Computed values

| Compound | Space group | Case | Theory | Remark | Result | experimental value |
|---|---|---|---|---|---|---|
| Ti5V3Si8 | #65 | - | DFT (r2SCAN) | - | formation energy -0.43 eV atom⁻¹ | - |
| ordered Au2Ge1.5Si1.5 | #187 | - | SevenNet-l3i5 (machine-learned potential) | without LO-TO splitting | maximum zone-center phonon frequency (no LO-TO splitting) 198 1/cm | - |
| Co2AgPd | #187 | uniaxial strain ε = +0.8% along [1-100] | DFT (PBE) | - | unit-cell parameter a 2.714 Å; lattice parameter c 26.49 Å; ρ 9.846 g/cm³; average nearest-neighbour interatomic distance 2.655 Å; min. Pd–1NN distance 2.624 Å; d_max from Pd to its first coordination shell 2.714 Å | - |
| Sr2SnZrO6 | #25 | - | DFT (PBEsol) | - | computed minimum direct energy gap 2.965 eV | - |
| tungsten mononitride (WN) | #194 | - | DFT (PBEsol) | - | V/N 10.0 A^3/atom | WN (P-6m2): volume 10.23 Å³/atom (diffraction) |
| ordered Mg0.5Zn0.5O | #160 | - | PBE+D3(BJ) | - | formation energy -2.02 eV atom⁻¹ | - |
| BAlP2 | #160 | - | DFT-LDA | - | directional harmonic mean hole mass ⟨1/mh*⟩⁻¹ 0.344 m_0 | - |
| Ce2ZrO6 | #71 | (100) biaxial strain, ε = +1.5% | DFT (PBE) | - | strain energy 4.904 meV per atom; avg. in-plane stress (+ = tension) 4.307 GPa | - |
| Li2NbSe2 | #42 | - | AM05 | - | mean density of states in a window of roughly ±0.4 eV centred on EF 0.650 states/eV per atom | - |
| Zr2N2O | #11 | (001) biaxial strain, ε = +3% | GW (G0W0@PBE) | - | computed E_gap 1.88 eV | - |
| Sn3GeSe4 | Imma | - | DFT-LDA | doubtful: the cells may differ in a second way, such as a distortion that only some of them made, so their differences needn't come from the stated change | total energy with respect to the P4/mmm-ordered phase -2.918 meV per atom | - |
| Li2BiVO6 | P4/m | on the lattice of Li2BiNbO6 | DFT (r2SCAN) | doubtful | computed E_gap 0.00 eV | - |